wurtzite AlN (P63mc)
functional: r²SCAN
εs: 8.1
measured: static permittivity 9

tetragonal barium molybdate
functional: PBEsol
remark: of the electrons alone, at long wavelengths
refractive index (RI): 1.91
birefringence δ: 0.00482

gadolinium vanadate (GdVO4) (I41/amd)
functional: B3LYP
B0: 125 GPa
measured: bulk modulus 114.6 GPa (powder, ultrasonic measurements)

B2 HfCo
functional: r²SCAN
heat of formation: -0.41 eV per atom
measured: formation enthalpy -85.7 kJ/mol (by direct synthesis calorimetry)

phenacite (beryllium silicate)
functional: r2SCAN+D3
cell volume per atom: 8.7 Å^3/atom
measured: volume 8.82 Å³/atom (diffraction)

marcasite-type ruthenium diantimonide
functional: HSEsol
heat of formation: -0.45 eV per atom
measured: formation enthalpy -50.4 kJ/mol (give or take 0.016, by direct synthesis calorimetry)

NaVSi2O6 (C2/c)
functional: SCAN
C33: 291 GPa
C44: 67.8 GPa
C66: 102 GPa

pyrite-type manganese diselenide (Pa-3)
functional: B3LYP
remark: in its own antiferromagnetic order
net magnetic moment μ: 0.00 μ_B/atom
measured: MnSe2 (P-3m1): saturation moment per atom 1.3 μB (monolayer, film, approximate, MBE-grown on GaSe-seeded GaAs)

dipotassium tungstate (K2WO4) (C2/m)
functional: BLYP
theoretical bandgap energy: 4.46 eV

YFe3 (R-3m)
functional: vdW-DF2
net magnetic moment μ: 1.42 μ_B/atom
measured: saturation moment per atom 1.25 μB

aluminium oxychloride (AlOCl) (Pmmn), geometry from r2SCAN plus rVV10 nonlocal correlation
functional: RPA
energy of cohesion: 4.99 eV per atom

lead(II) fluoride (PbF2) (Fm-3m)
functional: B3LYP
theoretical direct gap Eg^dir: 6.28 eV
measured: band gap 5.84 eV (298 K, reflectance)

Heusler Co2FeGe (Fm-3m)
functional: PET-OMat (a learned potential that was trained on PBE), at its own relaxed structure and not DFT's
heat of formation: -0.17 eV per atom
measured: formation enthalpy -46 kJ/mol (give or take 0.022, at 298 K, by direct synthesis calorimetry)

tetragonal sodium borohydride (P42/nmc)
functional: PBE+D3
cell volume per atom: 8.6 Å^3/atom

C49 zirconium disilicide
functional: r2SCAN-L
lattice constant a: 3.685 Å
unit-cell edge length b: 14.955 Å
lattice constant c: 3.659 Å
measured: a = 3.706, b = 14.735, c = 3.672 Å (diffraction, on the paper's own axes)

lithium nickel phosphate (LiNiPO4) (Pnma)
functional: r2SCANh
remark: without LO-TO splitting
highest phonon wavenumber at q = 0 (without LO–TO splitting): 1158 1/cm